With DFT-r2SCAN, we obtain for PbSiCTe in R3m (at 2 GPa) a volume of 25 Å³ per atom.

Calculations on TiWRe2Te8 in Pm (under 1 GPa) with r2SCAN+rVV10 yield an electronic DOS in a window of about ±0.4 eV centered on the Fermi energy of 0.399 states/eV per atom.

With AM05, we obtain for a nanosheet of Zr2MoHfTe8 a work function of 4.6 eV.

Calculations on GaHgTe2 in P-6m2 with PBE+D3(BJ) yield a volume of 33 Å³ per atom.

With DFT-PBE, we obtain for δ-SnAu a volume of 24 Å³ per atom. When it is measured, the volume is 22.35 Å³/atom (diffraction).

With r2SCAN+rVV10, we obtain for MgSnSTe in R3m (ε_biax = -1.5% in the (0001) plane) a perpendicular strain ε⊥ along the (0001) normal of 1.834 %.

With PET-OMat-S+D3(BJ) (machine-learned potential), we obtain for ZrHf3S7Se in Cm (remark: without LO-TO splitting) a highest phonon wavenumber at q = 0 (without LO–TO splitting) of 337 cm^-1.

With PBE+D3(BJ), we obtain for Se in P3121 (ε_biax = -1.6% in the (0001) plane) a lattice parameter a of 3.997 angstrom, a cell length c of 5.180 angstrom, a calculated density of 5.490 g/cm^3, a mean NN distance of 2.453 angstrom, a shortest Se nearest-neighbour distance of 2.453 angstrom and a maximum distance from Se to its first-shell neighbors of 2.453 angstrom. Measurements on unstrained Se (gray (metallic), hexagonal, P3121) find a density of 4.81 g/cm³ (293 K). Measurements on unstrained Se (γ, hexagonal, P3121) find a = 4.36 Å.